| Formula | Space group | System | Theory | Remark | Result | experiment |
|---|---|---|---|---|---|---|
| triclinic C18H12N2O2 | P-1, No. 2 | - | rVV10 | doubtful | unit-cell parameter a 3.773 Å | a = 3.817, b = 6.516, c = 13.531 Å (single crystal, 293 K, single-crystal X-ray diffraction, on the paper's own axes) |
| trigonal W2VS4Te2 | P3m1, No. 156 | - | r²SCAN+D3(BJ) | - | unit-cell parameter a 3.249 Å; lattice constant c 20.15 Å; D_calc 7.229 g/cm3; mean nearest-neighbour (NN) spacing 2.500 Å | - |
| tetragonal La3Ni2S6 | I4/mmm, No. 139 | ε_biax = +2.4% in the (001) plane | r2SCAN | - | unit-cell parameter a 4.750 Å; lattice constant c 22.14 Å; D_calc 4.830 g/cm3; mean nearest-neighbour (NN) spacing 2.607 Å; shortest center-to-vertex distance in the Ni coordination polyhedron 2.402 Å; longest Ni–neighbour distance in the first coordination sphere 2.402 Å | - |
| monoclinic Ti2HfS4Se2 | Cm, No. 8 | at 8 gigapascals | r²SCAN+D3(BJ) | - | unit-cell parameter a 17.78 Å; cell parameter along the b axis 3.424 Å; lattice constant c 5.422 Å; D_calc 5.638 g/cm3; mean nearest-neighbour (NN) spacing 2.425 Å; shortest center-to-vertex distance in the Hf coordination polyhedron 2.465 Å | - |